Calculated properties

[DFT (PBEsol)] Mn7S2Te5 (R3m): cell volume per atom = 26.8 Å³ per atom
[GFN1-xTB (tight binding)] GeSn11 (P31m): cell volume per atom = 33.2 Å³ per atom
[vdW-DF] Rb (I4_1/amd): cell volume per atom = 76.0 Å³ per atom [experimental value: Rb (Im-3m): volume 88.37 Å³/atom (77 K, diffraction)]
[vdW-DF3-opt2] LiRuS3 (R-3): cell volume per atom = 16.9 Å³ per atom